Calculated properties

r²SCAN+rVV10 run on rhombohedral Bi2SSe2 [R-3m], free-standing 2D crystal, layer count 3 finished: IP = 5.7 eV
r²SCAN+rVV10 run on hexagonal close-packed yttrium finished: density of electronic states g(E) within roughly 0.2 eV on either side of the Fermi level = 1.854 states/eV per atom, mean carrier speed at the Fermi energy = 2.838 10⁵ m/s
TPSS run on trigonal Ge3C [P3m1], point defect V_Ge× (next to 3 C), Ge-rich case, periodic cell with 36 atoms (remark: doubtful: it includes the strain energy of another functional's geometry) finished: energy of formation = 1.0 eV
rSCAN run on triclinic HfSnGe2Si2N8 [P1], point defect V_Si× (site 2 of 2), 28-atom simulation cell finished: total magnetization of the cell = 4 Bohr magnetons, largest on-site spin moment = 0.596 Bohr magnetons
HSE06 run on (110)-oriented B2 cesium chloride surface, 8.4-Å-thick slab finished: computed smallest direct gap = 5.336 eV [lab value: bulk CsCl (Pm-3m): band gap = 8.3 eV]
PBE run on (010)-oriented monoclinic TiVCo2Si2 surface [P21/m], 5.5-Å-thick slab finished: density of electronic states g(E) within roughly 0.2 eV on either side of the Fermi level = 1.316 states/eV per atom
PET-OMAD-S (machine-learned potential) run on orthorhombic In2Al2P3Sb [Amm2] finished: bulk modulus = 64 GPa
PBEsol run on (11-20)-oriented rhombohedral Ti2CN surface [R-3m], 6.0-Å-thick slab finished: density of electronic states g(E) within roughly 0.2 eV on either side of the Fermi level = 0.555 states/eV per atom
PBEsol run on (010)-oriented orthorhombic BaSr surface [Cmmm], 13.4-Å-thick slab finished: density of electronic states g(E) within roughly 0.2 eV on either side of the Fermi level = 1.188 states/eV per atom
PBE run on Ti2GeSi3 [C2], (100) surface, 8.5 Å film finished: density of electronic states g(E) within roughly 0.2 eV on either side of the Fermi level = 0.487 states/eV per atom
BLYP run on (10-10)-oriented hcp palladium surface, 4.8-Å-thick slab finished: vacuum work function = 5.0 eV [lab value: Pd (Fm-3m): work function = 5 eV (polycrystal, preferred literature value)]
PBE run on rhombohedral ScAl5N6 [R3], point defect V_N× (site 2 of 4), 24-atom simulation cell finished: total magnetization of the cell = 1 Bohr magnetons, largest on-site spin moment = 0.174 Bohr magnetons
LDA run on wurtzite MgTe [P63mc], (11-20) surface, 11.4 Å film (remark: doubtful: it includes the strain energy of another functional's geometry) finished: surface energy per unit area = 0.4 J m-2
PBEsol run on trigonal Ga6N3P2As [P3m1], point defect Mg_Ga (site 1 of 6), 5.56% Mg-doped finished: density of electronic states g(E) within roughly 0.4 eV on either side of the Fermi level = 0.106 states/eV per atom
PBE run on InGaAlAs3 [Imm2] (remark: without LO-TO splitting) finished: highest Γ-point phonon frequency = 348 cm-1
PET-OMat-S+D3(BJ) (machine-learned potential) run on trigonal TiSnS3Se [P3m1], point defect V_S× (site 2 of 3), 24-atom host supercell, chemical potentials taken from the elemental phases finished: energy of formation = 2.9 eV
LDA run on tetragonal CoCuAl2 [P4/mmm], point defect Al_Cu×, 32-atom host supercell, chemical potentials taken from the elemental phases (remark: doubtful: it includes the strain energy of another functional's geometry) finished: energy of formation = 0.8 eV
PBE+D3(BJ) run on rhombohedral Al2NP [R-3m], point defect Ge_P, 1/7 substitution (remark: doubtful: it includes the strain energy of another functional's geometry) finished: substitution energy E_sub = 1.1 eV
PBE+D3 run on SnSi5C6 [P3m1], neutral C-on-Si antisite (site 4 of 5), 48-atom cell, from the pure elements (remark: doubtful: it includes the strain energy of another functional's geometry) finished: energy of formation = 4.1 eV
MACE-MPA-0 (machine-learned potential) run on Nb3MoO8, free-standing 2D crystal (remark: doubtful: the cell and its end members may not have kept one structure) finished: mixing energy relative to isostructural MoO2 and NbO2 sheets = 25.80 meV/atom
PBEsol run on BaSrBiCl [P4/mmm], neutral H interstitial, 32-atom cell, from the pure elements (remark: doubtful) finished: energy of formation = 0.0 eV
r2SCAN run on monoclinic InGa2AlSb2As2 [Cm] (remark: doubtful) finished: electron effective mass m* = 0.15 mₑ
PBE run on antifluorite Be2B [Fm-3m], (110) surface, 9.7 Å film finished: vacuum work function = 4.8 eV
PBEsol run on monoclinic In3GaPAs2Sb [Pm] finished: mass per unit volume = 5.412 g cm⁻³, mean nearest-neighbour distance = 2.534 Å, length of lattice vector a = 6.026 Å, b-axis lattice constant = 4.259 Å, cell parameter along the c axis = 8.570 Å, lattice angle β of the conventional cell = 90.16 °
mBJ run on MnSbSe2I [C2/m] finished: largest on-site spin moment = 4.297 Bohr magnetons
LDA run on MgCdZn4O5Cl [P1], close pair (remark: doubtful: it includes the strain energy of another functional's geometry) finished: defect–defect interaction energy (negative if attractive) = 0.748 eV
HSE06@PBE run on rhombohedral CsBe2BO3F2 [R32], point defect Ge_B, 1/4 substitution finished: computed largest energy gap near the Fermi level = 3.332 eV, computed energy gap between occupied and unoccupied states = 2.239 eV, total magnetization of the cell = 1 Bohr magnetons, largest on-site spin moment = 0.192 Bohr magnetons [lab value: undoped CsBe2BO3F2 (R32): optical gap = 8.23 eV (UV absorption edge)]
LDA run on hexagonal NiCu [P-6m2] finished: density of electronic states g(E) within roughly 0.4 eV on either side of the Fermi level = 1.186 states/eV per atom
PBEsol run on (10-10)-oriented trigonal Pb3S2Se surface [P-3m1], 11.0-Å-thick slab finished: IP = 4.9 eV
PBE run on hexagonal TaPbSe2 [P-6m2], point defect As_Pb, 11.1% As-doped finished: density of electronic states g(E) within roughly 0.4 eV on either side of the Fermi level = 0.375 states/eV per atom
LDA run on Ge2SSe, free-standing 2D crystal finished: computed largest energy gap near the Fermi level = 0.960 eV, computed energy gap between occupied and unoccupied states = 0.960 eV
PBEsol run on rhombohedral Ti8C5 [R-3m], point defect N_C (site 2 of 3), 1/20 substitution finished: density of electronic states g(E) within roughly 0.4 eV on either side of the Fermi level = 0.482 states/eV per atom